First-principles data

## CsAgSiCl6 (space group P21)
DFT (r2SCAN) results
ρ_calc: 2.96 g/cm³
decomposition energy ΔEd (compound minus competing phases): 18 meV/atom
atomization energy per atom: 3.22 eV/atom

## VW4C5 (space group P-6m2, No. 187)
DFT (r2SCAN) results
heat of formation: -0.17 eV/atom

## β-YF3-type LuF3
r2SCAN+rVV10 results
heat of formation: -4.45 eV/atom
measured: formation enthalpy -1701 kJ/mol (orthorhombic)

## Mg3Cd4TeS6 (space group R3)
r2SCAN+rVV10 results
total magnetic moment per atom: 0.00 Bohr magnetons per atom

## HgAl2S4 (space group I-4)
DFT (PBE) results
V/N: 23.4 A^3/atom
measured: volume 22.07 Å³/atom (diffraction)

## CsNaTe (space group P4/nmm, No. 129)
HSE06, on r2SCAN's cells results
rate of change of the HSE06 band gap with pressure: 193.2 meV per GPa

## Tl3GaF6 (space group C2/m, No. 12)
hybrid DFT (HSE06) results
computed Eg^dir: 4.94 eV

## Li5CuS3 (space group P4/nmm, No. 129)
hybrid DFT (HSE06) results
computed band gap Eg: 3.00 eV

## CoAsTe (space group P21/c)
DFT (PBEsol) results
V/N: 17.9 A^3/atom

## V2MoO6F4 (space group P21, No. 4)
r2SCAN+rVV10 results
decomposition energy ΔEd (compound minus competing phases): 45 meV/atom

## LuHf2TaO8 (space group P2, No. 3)
DFT (r2SCAN) results
V/N: 12.4 A^3/atom

## SrTa2O6 (space group Pbam)
DFT (r2SCAN) results
r2SCAN high-frequency relative permittivity: 4.37

## PdSeO3 (space group C2/m)
HSE06+D3 results
computed band gap Eg: 2.54 eV
measured: PdSeO3 (P21/m): optical gap 2.71 eV (nanostructure, 2 layers, UV-vis absorption)

## Rb2AgFeCl6 (space group Fm-3m, No. 225)
r2SCAN+U+rVV10 results
V/N: 25.5 A^3/atom

## LaNd3Fe4O12 (space group Pm, No. 6)
r2SCAN linear response results
spin-wave bandwidth (linear response): 101 meV
linear-response Curie–Weiss temperature ΘCW: -809 K
magnon velocity from linear response: 35.1 km/s

## TlScTe2 (space group R-3m, No. 166)
DFT (r2SCAN) results
total magnetic moment per atom: 0.00 Bohr magnetons per atom

## BeGeN2 (space group Pna21)
DFT (PBE) results
heat of formation: -0.59 eV/atom

## ScSn2NbO6 (space group R3m)
DFT (r2SCAN) results
V/N: 13.9 A^3/atom

## ThVO4 (space group I41/amd, No. 141)
DFT (r2SCAN) results
ρ_calc: 6.57 g/cm³
decomposition energy ΔEd (compound minus competing phases): 44 meV/atom
atomization energy per atom: 7.01 eV/atom

## RbP3O8 (space group P1)
DFT (r2SCAN) results
r2SCAN high-frequency relative permittivity: 1.98

## Li2B2Se5 (space group C2/c, No. 15)
hybrid DFT (HSE06) results
computed band gap Eg: 2.51 eV

## cubic perovskite CsCaF3 (space group Pm-3m, No. 221)
hybrid DFT (HSE06) results
V/N: 18.8 A^3/atom

## LiBe2BO4 (space group Pmn21)
hybrid DFT (HSE06) results
computed band gap Eg: 9.72 eV

## CaZrN2 (space group I41/amd)
DFT (PBE) results
computed band gap Eg: 0.00 eV

## Pt2CdBi (space group P-6m2, No. 187)
the RPA on formation and cohesion (on PBEsol's orbitals) results
formation energy from exact exchange plus RPA correlation (EXX+RPA): -0.26 eV/atom

## Sr2Sb2O2S3 (space group C2, No. 5)
DFT (r2SCAN) results
ρ_calc: 4.52 g/cm³
decomposition energy ΔEd (compound minus competing phases): 1 meV/atom
atomization energy per atom: 4.29 eV/atom

## Gd3Co13Ni2 (space group P6/mmm)
DFT (r2SCAN) results
V/N: 13.8 A^3/atom

## Tl3GeTe3 (space group P-1, No. 2), non-spin-polarized
r2SCAN+rVV10 results
ρ_calc: 7.33 g/cm³
atomization energy per atom: 2.92 eV/atom
measured: Tl3GeTe3 (triclinic, P-1): density 7.68 g/cm³ (X-ray density)

## MnFe2B (space group Pnma, No. 62)
DFT (r2SCAN) results
maximum atomic magnetic moment μ_max: 3.05 μB
net magnetization: 2.20 T
magnitude of the spin polarisation of the Fermi-level density of states: 27 %
FM stabilisation energy against the most favourable competing order: 125 meV per magnetic atom

## KSi2BO6 (space group P1, No. 1)
DFT (r2SCAN) results
ρ_calc: 2.64 g/cm³
decomposition energy ΔEd (compound minus competing phases): 58 meV/atom
atomization energy per atom: 6.14 eV/atom

## Na3Ca(SO4)2F (space group Fmm2, No. 42)
hybrid DFT (HSE06) results
total magnetic moment per atom: 0.00 Bohr magnetons per atom

## Tl2MnF6 (space group F-43m, No. 216)
PBE+U results
heat of formation: -2.40 eV/atom